When BaPd₂CTe (P4mm, no. 99) (biaxially strained by -1% in the (001) plane) is calculated with PBEsol, the calculated electronic band gap is 0.00 eV.
When ordered Ge₀.₅Si₀.₅O₂ (F-43m, no. 216) (cell parameters taken from ZrSiO₄) is calculated with GW (G0W0@PBE), the calculated electronic band gap is 3.84 eV.
In the lab, TiO2 (Pbcn) shows a band gap of 3.18 eV (powder, nanostructure, valence-loss EELS and UV-VIS diffuse reflectance). We ran GW (G0W0@PBE) on titania-II (uniaxial strain ε = +1% along [001]) and found that its calculated electronic band gap is 4.02 eV.
When KSbO₂ (R-3m, no. 166) is calculated with PBE, the calculated electronic band gap is 0.21 eV.
We ran PBE on ordered Hf₀.₄Zr₀.₆Se₂ (C2/m, no. 12) (+1.5% strain along the [010] axis, no transverse cell relaxation) and found that its calculated electronic band gap is 0.00 eV.
We ran PBE+D2 on Fe₂Co₃Cu₃ (P4mm, no. 99) (biaxially strained by +3.6% in the (001) plane) and found that its calculated electronic band gap is 0.00 eV.
When FeOCl-type zirconium nitride bromide (cell parameters taken from ZrNI) is calculated with PBE0@PBE, the calculated electronic band gap is 3.72 eV.
We ran LDA on ordered Ta₀.₅Nb₀.₅S₂ (P-3m1, no. 164) and found that its calculated electronic band gap is 0.00 eV.